Calculated properties

ZrWN2 (P-6) by optB86b-vdW -> volume 11.7 Å³/atom
Ga5P4As (R3m), on the lattice of Ga5P4Sb by HISS -> computed smallest direct gap 2.376 eV; vs experiment: GaP0.8As0.2 (alloy, F-43m): smallest direct gap 2.44 eV (polycrystal, 1e+17 carriers per cm³, 300 K, electroreflectance)
HfTi$_{5}$C$_{6}$ (P-3m1) by PBEsol+SOC (remark: doubtful: it includes the strain energy of another functional's geometry) -> energy of formation -0.90 eV/atom
Al$_{2}$SbBi (P-4m2) by DFT (LDA) -> volume 29.6 Å³/atom
K$_{2}$GeSnBi$_{2}$ (P3m1) by DFT-r2SCAN -> volume 36.5 Å³/atom
ScGaN$_{2}$ (R-3m), +2.4% axial strain in the [11-20] direction by optB86b-vdW -> energy relative to the unstrained cell 4.697 meV/atom, uniaxial stress, positive in tension 5.863 GPa
Pt5Ag3 (R-3m) by PET-MAD-S 1.6 (machine-learned potential) -> lowest optical phonon at the zone centre (negative if imaginary) 74.47 cm⁻¹
cubic Mn$_{2}$FeGa, biaxially strained by -1% in the (001) plane by DFT-HSE06 -> net moment 2.85 μB/atom; vs experiment: unstrained Mn2FeGa (tetragonal Heusler (D0_22-type), I4/mmm): saturation moment per atom 0.1775 μB (5 K, magnetometry)
AlCu (P6/mmm) by DFT-PBEsol -> lowest optical phonon at the zone centre (negative if imaginary) 72.46 cm⁻¹
LaPt$_{2}$ZnAg (F222) by DFT-HSE06 -> volume 20.3 Å³/atom
Ti$_{2}$CuAl$_{3}$ (P3m1) by DFT-PBEsol -> volume 15.5 Å³/atom
CdGe$_{3}$C$_{2}$ (P3m1), pressurized to 5 GPa by HISS -> volume 15.7 Å³/atom
HfTiNbGa (Cmm2) by PBEsol+DMFT -> largest lasting moment of a d shell in the paramagnet 0.162 μB, largest instantaneous moment of a d shell 1.746 μB, mass enhancement of the quasiparticles 1.112
TaNb$_{3}$C$_{4}$ (I4/mmm) by DFT-r2SCAN -> volume 11.2 Å³/atom
GaAl$_{3}$N$_{4}$ (R3m), biaxially strained by -1% in the (0001) plane by CHGNet 0.3.0+D3(BJ) (machine-learned potential) -> volume 10.6 Å³/atom
SrMg$_{2}$PAs (P3m1) by vdW-DF3-opt1 -> elastic constant C33 96.95 GPa, elastic constant C44 45.65 GPa, Poisson's ratio (Hill average) 0.203, longitudinal speed of sound in a polycrystal 5.657 km/s, transverse speed of sound in a polycrystal 3.453 km/s, elastic Debye temperature 395.4 K
AsSeCl (R3m) by PBEsol+D3(BJ) -> volume 22.5 Å³/atom
Au$_{3}$Ge (Pm-3m) by DFT-r2SCAN (remark: doubtful) -> mean Fermi velocity 9.370 10⁵ m/s
InGa$_{2}$Te$_{2}$Se (Cm), biaxially strained by +1.5% in the (001) plane by r2SCAN+D3(BJ) (remark: without LO-TO splitting) -> top optical phonon 278 cm-1
YGa4AlN6 (P3m1) by MACE-MPA-0 (machine-learned potential) -> volume 12.6 Å³/atom
BiO2 (C2/c) by DFT-HSE06 -> computed smallest direct gap 2.417 eV; vs experiment: optical gap 2.0 eV (monoclinic, powder, UV-Vis diffuse reflectance)
CaHOBr (P63mc) by DFT (LDA) -> volume 16.0 Å³/atom
ZrCuIn (P63mc) by SevenNet-l3i5 (machine-learned potential) (remark: doubtful: it relaxed to a cell whose proportions differ from the given one's by over 8%; without LO-TO splitting) -> top optical phonon 218 cm-1
magnesium diarsenate (C2/m), pressurized to 15 GPa by DFT-HSE06 -> lattice constant a 6.265 Å, lattice constant b 8.179 Å, lattice constant c 4.659 Å, density 4.410 g/cm³, mean distance to the nearest neighbour 1.712 Å, mean distance from the Mg site to its 6 nearest neighbours 2.029 Å; vs experiment: Mg2As2O7 (C2/m): a = 6.567, b = 8.524, c = 4.739 Å (X-ray diffraction, on the paper's own axes); Mg2As2O7 (thortveitite type, C2/m) at ambient pressure: density 3.982 g/cm³ (directly measured density)
MgCdSe$_{2}$ (Cm), pressurized to 1 GPa by DFT-PBEsol -> computed band gap 1.47 eV
VRuCoSi$_{3}$ (R3m) by DFT-HSE06 -> computed band gap 0.00 eV
copper aluminium disulphide (R-3m) by MACE-MPA-0 (machine-learned potential) -> volume 18.7 Å³/atom; vs experiment: CuAlS2 (I-42d): volume 18.57 Å³/atom (diffraction)
ZrV$_{5}$O$_{3}$ (P31m) by vdW-DF2 -> volume 12.2 Å³/atom
Ag2HgGeS4 (I-42m) by TASK -> hole mass (harmonic mean over directions) 0.405 m_e
MgScNO (P4/mmm), -1.2% uniaxial strain along [001] by SCAN -> volume 10.5 Å³/atom
CuAl5O8 (F-43m) by PBEsol+D3(BJ) -> mean electron mass 0.38 m_e
Ba4ZnCd (Cmmm), -4.5% biaxial strain in the (001) plane by DFT-HSE06 -> volume 43.5 Å³/atom